First-principles data

lead zirconium oxide PbZrO₃ (Amm2), (001) biaxial strain, ε = -1%; LDA; hole effective mass (harmonic mean over directions) 0.529 m0; strain energy E_s 2.461 meV/atom; average of the two in-plane principal stresses (tension taken as positive) -2.796 GPa
YSc₃B₂N₆ (Cm), (100) in-plane biaxial strain of -3%, no out-of-plane cell relaxation; r2SCAN+rVV10; electron effective mass m* 1.01 m0
ordered Ti₀.₈Zr₀.₂N (R3̄m), under an applied pressure of 6 GPa; SCAN; DOS within ~0.2 eV of E_F 0.384 states/eV per atom
calcium zinc oxide CaZnO₂ (I4₁/amd); optB88-vdW; hole effective mass (harmonic mean over directions) 1.208 m0
ordered Ga₀.₈Al₀.₂As (I4̄); GGA-PBEsol; E_f -0.3 eV/atom
palladium sulfide PdS₂ (Pbca); PBE+D3(BJ); V/N 18 Å^3/atom; vs experiment: volume = 18.99 Å³/atom (diffraction)
Al2PAs (R3m), +1.2% biaxial strain in the (0001) plane; WC; computed minimum direct energy gap 1.987 eV
NbTi5O12 (C2/m), -0.8% biaxial strain in the (001) plane; PET-MAD-S 1.6 (machine-learned potential); strain energy E_s 1.727 meV/atom; average of the two in-plane principal stresses (tension taken as positive) -3.235 GPa
Cs3YBr6 (Fm-3m), at 1.5 GPa; GGA-PBEsol; computed minimum direct energy gap 4.232 eV
PdMn₂SSe₂ (P3m1), at the lattice parameters of Mn₂NiSSe₂; GGA-PBEsol; total magnetic moment per atom 1.3 μB per atom
Pt6GeSi2 (P-62m), -1% biaxial strain in the (0001) plane; PW91; DOS within ~0.2 eV of E_F 0.232 states/eV per atom
cadmium mercury zirconium sulfide CdHgZr₂S₆ (R32), (0001) biaxial strain, ε = +1.6%; LDA (remark: doubtful); hole effective mass (harmonic mean over directions) 0.372 m0
zinc bismuth tin oxide ZnBi₂SnO₆ (Cm); r2SCAN+rVV10; electron effective mass m* 0.57 m0
AgAsS₂ (R3̄m); revPBE+D3 (remark: without LO-TO splitting); ω_max(Γ) 267 cm-1
CrNbO4 (Cmmm), spins alternating (001) planes; PBEsol+U; total magnetic moment per atom 0.0 μB per atom
TiTaNb5N7 (I4mm), at 8 GPa; GGA-PBE; computed band gap 0.0 eV